[RPBE] SiI4 (Pa-3, #205) (remark: it relaxed far from the starting structure): a = 14.568 Å [observed: a = 12.01 Å (cubic)]
[LDA] L12 LuPt3 (Pm-3m): a = 3.992 Å [observed: a = 4.027 Å (X-ray powder diffraction)]
[HSE06] Bi3(TeO6)(BO3) (P6_3, #173): a = 8.824 Å, cell parameter along the c axis = 5.904 Å [observed: a = 8.751, c = 5.898 Å (293 K, diffraction)]
[RPBE] ordered Ba0.9Sr0.1TiO3 (P4, #75): a = 8.882 Å, cell parameter along the c axis = 8.931 Å
[RPBE] α-B6O: a = 5.423 Å, cell parameter along the c axis = 12.406 Å [observed: a = 5.386, c = 12.319 Å (diffraction)]
[LAK] LaIn3 (Pm-3m): a = 4.887 Å [observed: a = 4.739 Å]
[revPBE] fluorite-type LaH2: a = 5.693 Å [observed: a = 5.66 Å (fcc, approximate value, X-ray diffraction)]
[r2SCAN] B2 HfCo (Pm-3m): a = 3.164 Å [observed: a = 3.164 Å (CsCl type)]
[OFR2] orthorhombic FeTe2: a = 5.205 Å, lattice parameter b = 6.194 Å, cell parameter along the c axis = 3.851 Å [observed: a = 5.29, b = 6.27, c = 3.86 Å (on the paper's own axes)]
[HSE06+D3] Na2ZnGe2S6 (Cc, #9): a = 7.104 Å, lattice parameter b = 12.210 Å, cell parameter along the c axis = 11.268 Å, lattice angle β = 99.37 °
[OFR2] LuNi (Pnma, #62): a = 6.869 Å, lattice parameter b = 3.997 Å, cell parameter along the c axis = 5.274 Å
[B3LYP] Fe3C-type Pd3Si: a = 5.931 Å, lattice parameter b = 7.680 Å, cell parameter along the c axis = 5.370 Å [observed: a = 5.735, b = 7.555, c = 5.26 Å (diffraction, on the paper's own axes)]
[vdW-DF-cx] B2 ScPt: a = 3.263 Å [observed: a = 3.268 Å (diffraction)]
[rev-vdW-DF2] AsSeI (P2_1/c, #14): a = 8.816 Å, lattice parameter b = 3.934 Å, cell parameter along the c axis = 13.190 Å, lattice angle β = 130.14 °
[HSE06+D3] NiSO4 (Cmcm, #63) (remark: D3 may have made this false): a = 5.143 Å, lattice parameter b = 7.808 Å, cell parameter along the c axis = 6.286 Å [observed: a = 5.155, b = 7.842, c = 6.338 Å (diffraction, on the paper's own axes)]
[PBEsol] Pb5S2I6 (C2/m, #12): a = 14.316 Å, lattice parameter b = 4.407 Å, cell parameter along the c axis = 14.557 Å, lattice angle β = 98.19 ° [observed: a = 14.338, b = 4.437, c = 14.552 Å (single crystal, single-crystal X-ray diffraction, on the paper's own axes)]
[HSEsol] hexagonal MnPtGa (P63/mmc): a = 4.325 Å, cell parameter along the c axis = 5.570 Å [observed: a = 4.334, c = 5.583 Å (single crystal, 300 K, single-crystal X-ray diffraction)]
[r2SCANh] CrB-type ScSi (Cmcm): a = 3.990 Å, lattice parameter b = 9.881 Å, cell parameter along the c axis = 3.655 Å [observed: a = 3.988, b = 9.882, c = 3.659 Å (powder, experimental cell quoted from ICSD 42946, on the paper's own axes)]
[HSE06] ZrGeO4 (I41/a): a = 4.862 Å, cell parameter along the c axis = 10.555 Å [observed: a = 4.87, c = 10.57 Å (scheelite type)]
[optB88-vdW] zinc-blende GaAs: a = 5.735 Å [observed: a = 5.653 Å (zincblende, 300 K)]
[vdW-DF-cx] L12 FePt3 (Pm-3m): a = 3.864 Å [observed: a = 3.9 Å (cP4)]
[BLYP] TiOCl (Pmmn, #59) (remark: it relaxed far from the starting structure): a = 3.420 Å, lattice parameter b = 3.857 Å, cell parameter along the c axis = 13.795 Å [observed: a = 3.365 Å (short in-plane axis, on the paper's own axes)]
[rev-vdW-DF2] HfAu3 (Pmmn): a = 4.818 Å, lattice parameter b = 6.066 Å, cell parameter along the c axis = 4.918 Å
[revTPSS] beta-Ga2O3: a = 12.320 Å, lattice parameter b = 3.066 Å, cell parameter along the c axis = 5.854 Å, lattice angle β = 103.81 ° [observed: a = 4.982, c = 13.433 Å (298 K, on the paper's own axes)]